With HSE12, we obtain for BaCuAs2 (Cmcm, no. 63) (-0.5% equibiaxial strain in (001)) a calculated electronic band gap of 0.0 eV.
Calculations on Mo2PtRh (I4/mmm) with optPBE-vdW yield a ΔHf of -0.2 eV per atom.
With GGA-PBEsol, we obtain for TiMo2Ga9 (Fmmm, no. 69) (same cell size and shape as TiMo2Al9) a lowest zone-center optical phonon frequency (negative if imaginary) of 28.66 1/cm.
With r2SCAN meta-GGA, we obtain for ScB3N4 (Pm, no. 6) a ΔHf of -1.1 eV per atom.
Calculations on LaPt2In2B (P4/mmm) with DFT-LDA (remark: doubtful: it includes the strain energy of another functional's geometry) yield a ΔHf of -0.5 eV per atom.
With PET-OMat-S (machine-learned potential), we obtain for BePb2Sn3Te6 (C2/m, no. 12) (remark: without LO-TO splitting) a highest phonon wavenumber at q = 0 (without LO–TO splitting) of 551 1/cm.
With MACE-MPA-0 (machine-learned potential), we obtain for silica (SiO2) (P1, no. 1) a cell volume per atom of 18 A^3/atom. When it is measured, the volume is 14.74 Å³/atom (diffraction).
Calculations on ZrTiV4 (F-43m, no. 216) with HSE06 hybrid DFT (remark: without LO-TO splitting) yield a highest phonon wavenumber at q = 0 (without LO–TO splitting) of 212 1/cm.
Calculations on NaICl2 (C2/c) with DFT-LDA yield a bulk modulus B of 25 GPa.
Calculations on CsRbLi2Mg2O4 (Cm, no. 8) with PBEsol+D3 yield an electron effective mass m* of 0.38 mₑ.
With sX-LDA, we obtain for rock-salt CdS (Fm-3m) (+1% uniaxial strain along [110]) a calculated electronic band gap of 0.9 eV. Measurements on unstrained CdS (phase not stated) find a band gap of 2.42 eV (direct, bulk).
Calculations on Mg2PtCu (P4/mmm, no. 123) with TM yield a ΔHf of -0.4 eV per atom.
With rVV10, we obtain for CdPdAu6 (I4/mmm, no. 139) a calculated electronic band gap of 0.0 eV.
With r2SCAN meta-GGA, we obtain for CdSn4S5 (I4, no. 79) (remark: doubtful: this method may have relaxed the cell to another structure than the given one) an electron effective mass m* of 0.26 mₑ.
With r2SCAN meta-GGA, we obtain for RbMgSb (P4/nmm) a ΔHf of -0.7 eV per atom.
Calculations on Si4GeSn3 (Pmm2, no. 25) (2 GPa) with r2SCAN meta-GGA yield a unit cell dimension a of 4.131 Å, a b of 8.172 Å, a lattice parameter c of 5.875 Å, a mass density of 4.530 g/cc, a nearest-neighbor distance averaged over all atoms of 2.466 Å and a minimum first-shell coordination distance d_min of Ge of 2.441 Å.
With r²SCAN+D3(BJ)-ATM, we obtain for RhClIBr (C2, no. 5) a harmonic average of the effective mass of holes over crystal directions of 2.558 mₑ, a maximum zone-centre vibrational frequency of the computational cell of 290.3 1/cm and an energy of mixing ΔE_mix (reference states: RhClI2 and RhClBr2, both in space group C2/m) of 5.850 meV/atom.
Calculations on Sr2Zn2Al (Immm, no. 71) with optB86b-vdW yield a calculated electronic band gap of 0.0 eV.
With DFT-LDA, we obtain for Zr3Mo (Cmmm, no. 65) an average DOS within approximately ±0.2 eV of the Fermi level of 1.280 states/eV per atom.
Calculations on Zn3CdSSeTe2 (Cm, no. 8) with r²SCAN+D3(BJ) yield a calculated electronic band gap of 1.2 eV.
Calculations on Ge4Si (C2/m, no. 12) with PET-OMat-S (machine-learned potential) yield a cell volume per atom of 23 A^3/atom.
With WC, we obtain for Sr2HfZrO6 (I4/m, no. 87) an electron effective mass m* of 0.66 mₑ.
Calculations on GaAl2P3 (I-4m2) with PBEsol+D3(BJ) yield a cell volume per atom of 20 A^3/atom.
Calculations on ScIr3B2 (P6/mmm, no. 191) with GAM yield a cell volume per atom of 13 A^3/atom.